DFT results

compound; symmetry; system; expt.; method; volume [A^3/atom]
SnPdAg2; Pm; -; -; PBEsol; 17.3
NbC; P63/mmc; -; NbC (Fm-3m): volume 11.16 Å³/atom (diffraction); PBE; 13.2
cesium hexafluorobismuthate; R-3; -; volume 18.78 Å³/atom (diffraction); MACE-MPA-0 (machine-learned potential); 21.3
CoFe; R-3m; -; CoFe (Pm-3m): volume 11.66 Å³/atom (diffraction); PBEsol; 10.9
Ag; Im-3m; -; Ag (Fm-3m): volume 16.87 Å³/atom (diffraction); PET-OMAD-S (machine-learned potential); 16.7
MnRuBa2O6; C2/m; -; -; PBE+U; 13.9
ordered In0.75Ga0.25Sb; P3m1; +1.5% equibiaxial strain in (0001); -; PET-MAD-S 1.6 (machine-learned potential); 34.2
LaIr2; Fd-3m; -1.5% biaxial strain in the (001) plane; unstrained LaIr2 (Fd-3m): volume 18.92 Å³/atom (diffraction); PET-OMAD-S (machine-learned potential); 18.5
Cu3AgCo; Imm2; ε_[010] = -0.5%, uniaxial; -; PBE; 13.0
TaCrN2; P4/mmm; -; -; optB88-vdW; 10.0
Si5C3Ge2; R3m; -; -; PBE; 13.8
FeSbO4; F222; +2.4% biaxial strain in the (100) plane; -; PBE; 13.3